Formula  Symmetry  Case  Method  Remark  Result  measured
Fe2RuNi  P2/m  on the lattice of Fe2CoNi  PBEsol  -  average nearest-neighbor distance ⟨d_NN⟩ 2.459 Å; average distance from the Ru site to its 12 nearest neighbors 2.477 Å  -
Ga₂SeTe  -  nanosheet, +3% in-plane biaxial strain  HSE06  -  computed electronic band gap 1.91 eV  -
cubic BaFeO3  Pm-3m  -  LDA  -  net spin moment 0.69 μ_B/atom  saturation moment per atom = 0.7 μB (cubic perovskite, powder, in a saturating field, magnetisation)
silver lutetium germanide (AgLu₂Ge₂)  P4/mbm  -  PET-OMat-S (machine-learned potential)  without LO-TO splitting  top zone-centre optical mode 235 cm⁻¹  -
zinc-blende GeSn  -  under 4.5 GPa  AM05  -  DOS at the Fermi level 0.017 states/eV per atom  -
lanthanum ruthenium germanide (LaRu₂Ge₂)  I4/mmm  -  PET-OMat-S (machine-learned potential)  -  formation energy per atom -0.67 eV atom⁻¹  -
lithium titanium vanadium oxide (LiTiV₂O₆)  Cm  -  PBE+U  -  largest atomic spin magnetic moment 1.677 μ_B  -
Co₂NiCu₂ intermetallic  R3m  -1% equibiaxial strain in (0001)  PBEsol  -  net spin moment 0.71 μ_B/atom  -
O₄SiTi  Pmc2₁  -  MACE-MPA-0 (machine-learned potential)  without LO-TO splitting  top zone-centre optical mode 1068 cm⁻¹  -
indium cobalt fluoride (InCoF₄)  P4̄3m  in the InTiF₄ lattice  PBEsol  -  average nearest-neighbor distance ⟨d_NN⟩ 1.944 Å; average distance from the Co site to its 4 nearest neighbors 1.813 Å  -
CsMnBi intermetallic  P4/nmm  -  r2SCAN  -  net spin moment 0.00 μ_B/atom  -
C₂GeSi₃  P3m1  under 0.5 GPa  rev-vdW-DF2  -  length of lattice vector a 3.027 Å; cell parameter along the c axis 21.00 Å; volumetric mass density 3.607 g cm⁻³; average nearest-neighbor distance ⟨d_NN⟩ 1.978 Å; shortest Si–neighbor distance in the first coordination shell 1.861 Å; longest Si bond length in the first coordination shell 1.902 Å  -
tin oxide (SnO₂)  C2  -  PBE  -  volumetric mass density 2.998 g cm⁻³; average nearest-neighbor distance ⟨d_NN⟩ 1.965 Å; length of lattice vector a 8.797 Å; b lattice parameter 14.27 Å; cell parameter along the c axis 5.815 Å; cell angle beta (conventional cell) 113.8 deg  SnO2 (cassiterite, P42/mnm): density = 7 g/cm³ (synthetic)
YScAl2N4  Pmm2  -0.75% biaxial strain in the (100) plane  PET-OMAD-S (machine-learned potential)  -  V/N 10.5 Å³ per atom  -
cadmium zinc selenide (CdZn₄Se₅)  I4̄m2  -1.2% equibiaxial strain in (001)  PBE  -  length of lattice vector a 4.062 Å; cell parameter along the c axis 29.70 Å; volumetric mass density 5.210 g cm⁻³; average nearest-neighbor distance ⟨d_NN⟩ 2.499 Å; shortest Cd–neighbor distance in the first coordination shell 2.655 Å; longest Cd bond length in the first coordination shell 2.655 Å  -
Ge3N4  P31c  +2% biaxial strain in the (10-10) plane  HSE06@PBE  -  computed minimum vertical band gap 3.492 eV  -